Simulation summary

MACE-MPA-0 (machine-learned potential) predicts that BiSn₂Ag₁₂Sb [No. 139] has a volume of 20 Å3/atom.

r2SCAN meta-GGA predicts that BaNi2Ge [P63/mmc] has a volume of 21 Å3/atom.

GFN1-xTB (tight binding) gives Ge₄SiC [No. 156] ((0001) plane strained biaxially by -2%) a volume of 19 Å3/atom.

DFT (PBEsol) predicts that GaYN₂ [No. 164] has a volume of 12 Å3/atom.

r2SCAN meta-GGA gives ThSi2-type YSi₂ [No. 141] ((110) plane strained biaxially by -0.5%) a volume of 19 Å3/atom. Experimentally, unstrained YSi2 (P6/mmm) has a volume of 17.71 Å³/atom (diffraction).

r2SCAN+D3(BJ) predicts that C₁₂H₆N₂O₂S [No. 14] has a volume of 11 Å3/atom. Measurements on it find a volume of 10.99 Å³/atom (120 K, diffraction).

HISS gives Zr₂HfBa₃P₆ [No. 12] a volume of 25 Å3/atom.

HSE06 hybrid DFT predicts that Mg₄CaBaSb₄ [No. 67] has a volume of 29 Å3/atom.

optPBE-vdW predicts that LaPd2Al2 [P4/nmm] (+0.5% biaxial strain in the (001) plane) has a volume of 20 Å3/atom.

rev-vdW-DF2 gives Pt₃Se₄Te₂ [No. 8] a volume of 22 Å3/atom.

r2SCAN+D3(BJ) gives C₈H₈Br₄ [No. 14] ((001) plane strained biaxially by +0.75%) a volume of 13 Å3/atom. When unstrained C8H8Br4 (P21/c) is measured, the volume is 13.40 Å³/atom (173 K, diffraction).

Stillinger-Weber (force field) gives ZnCd₂S₂Te [No. 156] (-1.5% uniaxial deformation along [1-100]) a volume of 26 Å3/atom.

r2SCAN meta-GGA predicts that Li₃Pt₃Ca₅Sr [No. 8] (at 2 GPa) has a volume of 26 Å3/atom.

PET-OMat-S (machine-learned potential) predicts that AlAuS₂ [No. 84] has a volume of 29 Å3/atom.

DFT (PBEsol) gives BaZnCdGa2 [Imm2] a volume of 23 Å3/atom.

DFT (PBEsol) predicts that AlGa₅N₃As₃ [No. 156] ((0001) plane strained biaxially by +1.2%) has a volume of 17 Å3/atom.

DFT-LDA predicts that RhLiCs₂F₆ [No. 225] has a volume of 14 Å3/atom.

r2SCAN+D4 predicts that Hg₂MgS₃ [No. 8] (Imm2 configuration) has a volume of 25 Å3/atom.

EAM (force field) gives Pt₅W [No. 123] (at 20 GPa) a volume of 14 Å3/atom.

DFT (PBEsol) predicts that GaCoMg [No. 129] has a volume of 15 Å3/atom.

HSE06 hybrid DFT predicts that PtCo₃Ni₃Mn [No. 99] (remark: doubtful: the cell isn't fully relaxed) has a volume of 13 Å3/atom.

PET-OMat-S (machine-learned potential) gives Ni₃CoHf₄Ge₄ [No. 121] a volume of 16 Å3/atom.

r2SCAN meta-GGA predicts that Cd4Sn2STe5 [P3m1] has a volume of 28 Å3/atom.

MACE-MPA-0 (machine-learned potential) predicts that Co₈Fe₂WNb [No. 115] has a volume of 12 Å3/atom.

PET-OMat-S (machine-learned potential) gives W₃RuC₂N₂ [No. 156] a volume of 11 Å3/atom.

r2SCAN meta-GGA predicts that Sn₄Au₂La₃ [No. 12] has a volume of 28 Å3/atom.

r2SCAN meta-GGA predicts that TiWMn [I4mm] has a volume of 14 Å3/atom.

DFT (PBEsol) gives Mg₃Mn₃Se₂Te₄ [No. 8] a volume of 30 Å3/atom.

PET-OMAD-S (machine-learned potential) predicts that GaTi₂C MAX phase [No. 194] has a volume of 13 Å3/atom.

SevenNet-0 (machine-learned potential) predicts that Sn₂GePb [No. 187] has a volume of 35 Å3/atom.

MACE-MPA-0 (machine-learned potential) gives Cu₃NiRuCo₂ [No. 42] (ordering with I4mm symmetry, 40% of pairs unlike) a volume of 12 Å3/atom.

rev-vdW-DF2 predicts that GePSe [No. 12] has a volume of 23 Å3/atom.